Calculated properties

| compound | space group | method | result | lab value |
|---|---|---|---|---|
| Sn2C | Imma | DFT-PBEsol | crystallographic density D_x 6.787 g/cm³; mean nearest-neighbour distance 2.075 Å; a-axis lattice constant 2.806 Å; length of lattice vector b 13.79 Å; c-axis lattice parameter 6.310 Å; mean distance between the Sn site and its first-shell neighbors 2.332 Å | - |
| CuAsO2 | P4mm | DFT-PBEsol | crystallographic density D_x 6.019 g/cm³; mean nearest-neighbour distance 2.012 Å; a-axis lattice constant 3.942 Å; c-axis lattice parameter 3.026 Å; As-site bond length averaged over the 4 nearest neighbours 2.074 Å | - |
| rock-salt AlN | - | DFT-PBE | crystallographic density D_x 4.040 g/cm³; mean nearest-neighbour distance 2.035 Å; a-axis lattice constant 4.069 Å; Al-site bond length averaged over the 6 nearest neighbours 2.035 Å | a = 4.05 Å (rock-salt); AlN (hexagonal, P63mc): density 3.26 g/cm³ (theoretical) |
| CaPdO2 | P4/mmm | DFT-PBEsol | crystallographic density D_x 5.921 g/cm³; mean nearest-neighbour distance 2.135 Å; a-axis lattice constant 4.000 Å; c-axis lattice parameter 3.128 Å; Ca-site bond length averaged over the 4 nearest neighbours 2.539 Å | - |
| In5BN6 | Pmm2 | DFT-PBE | crystallographic density D_x 6.535 g/cm³; mean nearest-neighbour distance 1.976 Å; a-axis lattice constant 3.438 Å; length of lattice vector b 10.31 Å; c-axis lattice parameter 4.796 Å; B-site bond length averaged over the 4 nearest neighbours 1.758 Å | - |
| Hf3V2CN4 | R-3m | DFT (LDA) | crystallographic density D_x 11.58 g/cm³; mean nearest-neighbour distance 2.147 Å; a-axis lattice constant 3.075 Å; c-axis lattice parameter 37.06 Å; Hf-site bond length averaged over the 6 nearest neighbours 2.201 Å | - |
| D022 VAl3 | - | DFT-PBEsol | crystallographic density D_x 3.801 g/cm³; mean nearest-neighbour distance 2.643 Å; a-axis lattice constant 3.738 Å; c-axis lattice parameter 8.247 Å; Al-site bond length averaged over the 12 nearest neighbours 2.736 Å | a = 3.78, c = 8.321 Å (diffraction) |
| Mo3Fe3Ga2C2 | P-4m2 | DFT-PBE | crystallographic density D_x 8.102 g/cm³; mean nearest-neighbour distance 2.127 Å; a-axis lattice constant 4.000 Å; c-axis lattice parameter 7.927 Å; Mo-site bond length averaged over the 2 nearest neighbours 2.026 Å | - |